Calculated properties

| formula | symmetry | system | functional | remark | result | lab value |
|---|---|---|---|---|---|---|
| baddeleyite-type NbNO | P2_1/c | - | DSH | - | theoretical minimum direct band gap 3.056 eV | NbNO (P21/c): band gap 2.1 eV (film) |
| WMoSe4 | R3m | lattice fixed to that of WMoS4 | HSE06 | - | theoretical minimum direct band gap 2.181 eV | unstrained WMoSe4 (alloy, P63/mmc): smallest direct gap 1.6 eV (80 K, reflectance) |
| CuBiW2O8 | P1 | biaxially strained by -0.5% in the (001) plane | r²SCAN | doubtful: the k-points may have missed a band edge, or a crossing of bands | theoretical minimum direct band gap 1.453 eV | unstrained CuBiW2O8 (P1): smallest direct gap 1.91 eV (powder, UV-visible absorption) |
| Al2O3 | Cmc2_1 | biaxially strained by +3% in the (001) plane, cell otherwise fixed | r²SCAN | - | E_strained − E_unstrained 20.46 meV atom⁻¹; avg. in-plane stress (+ = tension) 8.558 GPa | - |
| TiSnO4 | I-4m2 | biaxially strained by +3% in the (001) plane | mBEEF | - | atomic volume 13 Å^3/atom | - |
| Ti3Ta2NbMn3Ru3 | Cmm2 | - | PBEsol | - | heat of formation -0.5 eV atom⁻¹ | - |
| Ag2NbAsO6 | P-1 | - | AM05 | - | electron effective mass m* 0.70 m_e | - |
| NiSn | P6_3/mmc | - | MACE-MPA-0 (machine-learned potential) | - | wavenumber of the lowest-lying optical phonon at the Brillouin zone centre (negative if imaginary) 132.3 cm^-1 | - |
| Mg4Zn2S3Se3 | P3m1 | on the lattice of Cd4Zn2S3Se3 | r²SCAN | - | wavenumber of the lowest-lying optical phonon at the Brillouin zone centre (negative if imaginary) 33.63 cm^-1 | - |
| SrIn2O4 | Pnma | biaxially strained by -3% in the (010) plane, cell otherwise fixed | M05 | - | theoretical minimum direct band gap 4.823 eV | unstrained SrIn2O4 (tunnel structure, Pnma): band gap 3.6 eV |
| VNi2Ga | P4/mmm | - | PET-OMat-S (machine-learned potential) | without LO-TO splitting | highest Γ-point phonon frequency 266 cm^-1 | - |
| Ir10NiAg | I4/mmm | - | HSE06 | - | atomic volume 14 Å^3/atom | - |
| LaCoH6 | R-3m | biaxially strained by -0.5% in the (0001) plane | HSE06 | - | theoretical band gap 3.1 eV | - |
| CoSn4 | Ccce | - | TM | - | electronic DOS in a window of about ±0.4 eV centered on the Fermi energy 0.412 states/eV per atom | - |
| Ga2Al2Sb3As | Pmm2 | - | PBEsol | - | atomic volume 27 Å^3/atom | - |
| Mn3Fe2RuNi3Ga3 | Imm2 | - | PBEsol | - | heat of formation -0.2 eV atom⁻¹ | - |
| CaInAlGe2 | P3m1 | - | HISS | - | theoretical band gap 0.0 eV | - |
| Cu3AsS4 | P-43m | +1% [110] uniaxial strain | HISS | doubtful | theoretical minimum direct band gap 1.446 eV | unstrained Cu3AsS4 (Pmn21): smallest direct gap 1.44 eV (optical and photocurrent spectra) |
| CsHF | C2/m | - | PBEsol | - | theoretical band gap 5.7 eV | - |
| Ta3W2 | I4/mmm | - | PET-OMat-S (machine-learned potential) | - | wavenumber of the lowest-lying optical phonon at the Brillouin zone centre (negative if imaginary) 73.14 cm^-1 | - |
| LaRhAs | I41md | -2.25% biaxial strain in the (001) plane, other dimensions held | r²SCAN | - | wavenumber of the lowest-lying optical phonon at the Brillouin zone centre (negative if imaginary) 72.08 cm^-1 | - |
| MgZnTe2 | R3m | biaxially strained by +1.5% in the (0001) plane | PBEsol on HSE06 bands+SOC | doubtful | directionally averaged electron mobility at room temperature 615.9 cm² V⁻¹ s⁻¹; average electron mobility in the strained plane at room temperature 675.8 cm² V⁻¹ s⁻¹; electron mobility perpendicular to the strained plane at room temperature 496.1 cm² V⁻¹ s⁻¹; μ_h (300 K, directional average) 67.92 cm² V⁻¹ s⁻¹; 300 K average hole mobility in the plane of the applied strain 46.59 cm² V⁻¹ s⁻¹; hole mobility perpendicular to the strained plane at room temperature 110.6 cm² V⁻¹ s⁻¹ | - |
| Ag2In2SeSTe2 | P1 | - | MS-PBEl | - | heat of formation -0.3 eV atom⁻¹ | - |
| Pb2CdSnSe4 | R-3m | - | r2SCAN+rVV10 | - | atomic volume 27 Å^3/atom | - |
| HfTiNi4 | F-43m | - | PBEsol | - | electronic DOS in a window of about ±0.4 eV centered on the Fermi energy 1.130 states/eV per atom; Voigt–Reuss–Hill shear modulus 83.38 GPa; Hill-averaged Young's modulus 219.8 GPa; c11 309.9 GPa; c12 147.0 GPa; c44 84.67 GPa | - |
| Ti4ZnAlN2 | P-6m2 | - | HSE06 | - | theoretical band gap 0.0 eV | - |
| CuZn2AlS4 | I-42m | - | PBEsol | - | c13 70.49 GPa; c33 114.7 GPa; c44 49.13 GPa; Hill-averaged Poisson ratio 0.316; polycrystalline longitudinal sound velocity 5.815 km s⁻¹; transverse elastic wave velocity in the polycrystal 3.016 km s⁻¹ | - |
| AgGa3 | P4/mmm | - | r²SCAN | - | heat of formation 0.1 eV atom⁻¹ | - |
| Ag2Ga2S3Te | C2 | biaxially strained by +3% in the (001) plane | HSE06 | - | theoretical minimum direct band gap 1.716 eV; E_strained − E_unstrained 9.942 meV atom⁻¹; avg. in-plane stress (+ = tension) 2.230 GPa | - |
| Ti3TaNb2W3Al3 | Imm2 | - | HSE06 | - | Voigt–Reuss–Hill shear modulus 77.41 GPa; Hill-averaged Young's modulus 204.6 GPa; highest Gamma-point phonon wavenumber of the calculated cell 350.8 cm^-1; energy relative to the composition-weighted average of TiNbWAl and TiTaWAl in their F-43m forms -0.254 meV atom⁻¹; Hill-averaged Poisson ratio 0.321; polycrystalline longitudinal sound velocity 5.504 km s⁻¹ | - |
| RbCdP | P63/mmc | - | r²SCAN | - | orientationally averaged effective hole mass (harmonic average) 0.130 m_e | - |
| GaSb3Se4Te2 | R3m | biaxially strained by -0.8% in the (0001) plane | r2SCAN+rVV10 | without LO-TO splitting | highest Γ-point phonon frequency 209 cm^-1 | - |